| Crystal | Symmetry | System | Theory | Remark | Result | experimental value |
|---|---|---|---|---|---|---|
| ZnK2CdF6 | P4/mmm | at 3 GPa | mBEEF | - | average volume per atom 15.1 A^3/atom | - |
| 87R-carborundum | R3m | +2.4% biaxial (11-20) strain at constant perpendicular cell length | r2SCAN meta-GGA | - | energy difference ΔE with respect to the unstrained lattice 21.31 meV per atom; mean in-plane stress σ∥ (positive = tensile) 13.13 GPa | - |
| InGaAl₄Sb₄P₂ | Cm | - | B3PW91 | - | absorption edge at α = 10 μm⁻¹ 3.017 eV; reflectance R at λ = 589 nm 29.13 %; refractive index at a wavelength of 589 nm 3.340; absorption index k at 589 nm 0.127; refractive index at a wavelength of 193 nm 1.398; absorption index k at 193 nm 2.968 | - |
| Nb₂Pt₃S₄Se₆ | P3m1 | in the unit cell of V₂Pt₃S₄Se₆ | r2SCAN+D3(BJ) | - | near-Fermi-level density of states (DOS, window half-width ≈ 0.4 eV) 0.371 states/eV per atom | - |
| MnPtFe₄ | Cmmm | - | mBEEF | - | computed bandgap 0.00 eV | - |
| Mg₃La₃IrPd₂ | P-62m | - | BLYP | - | near-Fermi-level density of states (DOS, window half-width ≈ 0.2 eV) 0.714 states/eV per atom | - |
| ordered Sn₀.₅Ge₀.₅Se | C2 | - | SCAN | doubtful: it includes the strain energy of another functional's geometry | formation energy -0.27 eV atom⁻¹ | - |
| YIrH₆ | R-3m | - | PET-OMat-S (machine-learned potential) | - | average volume per atom 8.4 A^3/atom | - |
| VMo₂TaSe₈ | P3m1 | uniaxial [11-20] strain of +1.5% | HSEsol | - | computed bandgap 0.00 eV | - |
| chalcopyrite CGSe | - | +2.4% shear deformation between [110] and [001] | PET-OMAD-S (machine-learned potential) | - | energy difference ΔE with respect to the unstrained lattice 1.545 meV per atom; shear component of the stress tensor 0.938 GPa | - |
| CePd₂Al₃In₅ | Cm | +1.5% biaxial strain parallel to (100) | HSE06 hybrid DFT | - | near-Fermi-level density of states (DOS, window half-width ≈ 0.4 eV) 0.218 states/eV per atom; spin polarisation of the electronic states near the Fermi level 0.29 %; maximum site-projected spin moment 1.014 μB | - |
| CClN | R3m | - | rVV10 | - | electron band mass 1.00 m_0 | - |
| RbAlBiH | P3m1 | - | SG4 | - | computed minimum direct band gap 0.629 eV | - |
| PdNi | Cmcm | collinear AFM, moments changing sign from one (001) plane to the next | DFT (PBEsol) | - | average volume per atom 12.6 A^3/atom | - |
| Li8Se3SO16 | P2 | - | DSH | - | computed minimum direct band gap 8.749 eV; median energy of optical excitations 15.86 eV | - |
| CuBSSe | Cc | +1.6% biaxial strain parallel to (100) | sX-LDA | - | absorption edge at α = 10 μm⁻¹ 3.567 eV; reflectance R at λ = 589 nm 24.20 %; refractive index at a wavelength of 589 nm 2.937; absorption index k at 589 nm 0.000; refractive index at a wavelength of 193 nm 2.249; absorption index k at 193 nm 1.214 | - |
| Au₃Ag₄Si | P4/mmm | at 9 GPa | r2SCAN meta-GGA | - | near-Fermi-level density of states (DOS, window half-width ≈ 0.2 eV) 0.270 states/eV per atom | - |
| SrSnO3 | Imma | -1% biaxial strain in the (100) plane | r2SCAN meta-GGA | - | absorption edge at α = 10 μm⁻¹ 4.198 eV; reflectance R at λ = 589 nm 11.19 %; refractive index at a wavelength of 589 nm 2.006; absorption index k at 589 nm 0.000; refractive index at a wavelength of 193 nm 2.274; absorption index k at 193 nm 0.317 | - |
| K₃MgZn₂Sb₃O₁₂ | C2 | - | DFT (PBEsol) | - | computed minimum direct band gap 2.236 eV | - |
| manganese aluminium boride MAB phase | - | +2.4% biaxial strain parallel to (100) | HSE06 hybrid DFT | doubtful: the cells may be in different spin or electronic states, so their differences needn't come from the stated change | near-Fermi-level density of states (DOS, window half-width ≈ 0.2 eV) 0.261 states/eV per atom; spin polarisation of the electronic states near the Fermi level -49.94 %; maximum site-projected spin moment 1.232 μB; energy difference ΔE with respect to the unstrained lattice 22.27 meV per atom; mean in-plane stress σ∥ (positive = tensile) 3.699 GPa | unstrained Mn2AlB2 (Cmmm): ordered moment = 0.71 μB (for Mn, 1.6 K, neutron powder diffraction) |
| C18H10Te2 | P21/c | - | r2SCAN+D3(BJ) | - | computed bandgap 2.14 eV | - |
| elemental chlorine | Pbca | - | rVV10 | doubtful: it relaxed to a cell whose proportions differ from the given one's by over 8% | electron band mass 1.37 m_0 | - |
| enstatite (magnesium metasilicate) | - | - | DFT (PBEsol) | - | lattice constant a 5.186 angstrom; unit-cell edge length b 18.27 angstrom; c-axis length 8.829 angstrom; D_calc 3.189 g/cm³; mean NN distance 1.699 angstrom; minimum first-shell distance around Si 1.597 angstrom | a = 5.181, b = 18.251, c = 8.814 Å (diffraction, on the paper's own axes), density = 3.204 g/cm³ (orthoenstatite, calculated from X-ray cell) |
| moly disulfide | P-6m2 | +1.5% biaxial strain parallel to (0001) | HSE06+D3 | - | computed bandgap 1.36 eV | - |